Calculated properties

| Compound | Symmetry | System | experimental value | Method | Remark | Result |
|---|---|---|---|---|---|---|
| HfO2 | P42/nmc | - | HfO2 (monoclinic, P21/c): smallest direct gap 5.61 eV (powder, 300 K, diffuse reflectance) | PBE+U | - | calculated min. direct gap 4.741 eV |
| Ge2SbTe5Y | P3m1 | +2.4% uniaxial strain along [0001] | - | rev-vdW-DF2 | - | volume 30.7 A^3/atom |
| GaRu3 | I4/mmm | - | - | r2SCAN meta-GGA | doubtful: it includes the strain energy of another functional's geometry | formation energy 0.00 eV/atom |
| Hf3N8Si3 | R3 | +0.75% uniaxial strain along [0001] | - | PET-MAD-S 1.6+D3(BJ) (machine-learned potential) | - | volume 11.5 A^3/atom |
| S4Se2Sn3 | P3m1 | - | - | rev-vdW-DF2 | - | calculated min. direct gap 1.009 eV |
| ordered In0.25Ga0.75Se0.75S0.25 | P3m1 | -1.2% biaxial strain in the (0001) plane | - | DFT-LDA | - | m_e* 0.11 m0 |
| demicheleite-(I) (bismuth sulfoiodide) | - | - | smallest direct gap 1.63 eV (room-temperature photoluminescence peak) | HSE06@PBE | - | calculated min. direct gap 2.630 eV |
| zinc-blende indium antimonide | - | - | highest zone-centre phonon 184.8 cm⁻¹ | DFT-LDA | without LO-TO splitting | highest-frequency Γ mode without LO–TO splitting 184 cm⁻¹ |